Calculated properties

The neutral Au_U defect in UAuCu4 (#216) (simulation box of 24 atoms) was studied in r2SCAN (remark: not the ground state; doubtful: the cells may be in different spin or electronic states, so their differences needn't come from the stated change), where its DOS near EF (about ±0.4 eV) equals 0.623 states/eV per atom, its spin polarisation of the electronic states near the Fermi level equals 37.73 %, its total magnetic moment per cell equals 7.164 μ_B and its maximum spin magnetic moment on a single atom equals 2.210 μ_B.
The Ti_W defect (14-fold site) in A15 W (x_Ti = 3.12%) was studied in HSE06, where its DOS near EF (about ±0.4 eV) equals 0.336 states/eV per atom.
A neutral Zr-on-Cu antisite in ZrNiCuAl (P-3m1) (32-atom cell) was studied in r2SCAN, where its DOS near EF (about ±0.4 eV) equals 0.543 states/eV per atom.
Fe2Pt3Al (#65) was studied in PBEsol, where its DOS near EF (about ±0.4 eV) equals 0.701 states/eV per atom, its spin polarisation of the electronic states near the Fermi level equals -53.05 %, its VRH shear modulus G equals 93.84 GPa, its E_Hill equals 246.7 GPa, its maximum spin magnetic moment on a single atom equals 2.986 μ_B and its VRH Poisson's ratio equals 0.315.
Within rSCAN, rhombohedral Cr2Se3 (R-3) is found to have a DOS near EF (about ±0.4 eV) of 0.166 states/eV per atom, a spin polarisation of the electronic states near the Fermi level of 87.67 % and a maximum spin magnetic moment on a single atom of 3.235 μ_B. Measurements on it find an ordered moment of 2.6 μB (for Cr, 6.5 K, quoted from the magnetic structure study of Adachi et al.).
Within r²SCAN+SOC, the Ga_In defect in Sc10In3Te3 (#189) (site fraction 1/6) is found to have a DOS near EF (about ±0.4 eV) of 0.767 states/eV per atom.
Ag12InAu3 (#229) was studied in PBEsol, where its DOS near EF (about ±0.4 eV) equals 0.256 states/eV per atom and its ΔE_mix vs. Pm-3m Ag3In and Pm-3m Ag3Au equals -3.637 meV per atom.
Within optB86b-vdW, RhNiGe (#216) is found to have a DOS near EF (about ±0.4 eV) of 0.491 states/eV per atom.
NiCu6 (#2) was studied in vdW-DF3-opt1, where its DOS near EF (about ±0.4 eV) equals 0.472 states/eV per atom.
Within PBEsol, the Si_Al defect (site 1 of 2) in YNi2Al3 (#191) (site fraction 1/18) is found to have a DOS near EF (about ±0.4 eV) of 0.461 states/eV per atom.
Within PBEsol+SOC, CrMo2Co5 (#65) is found to have a DOS near EF (about ±0.4 eV) of 1.136 states/eV per atom, a maximum spin magnetic moment on a single atom of 0.567 μ_B and a maximum on-site orbital magnetic moment (absolute value) of 0.034 μ_B.
Cu3AuAg2Zn8 (#6) was studied in SG4, where its DOS near EF (about ±0.4 eV) equals 0.245 states/eV per atom.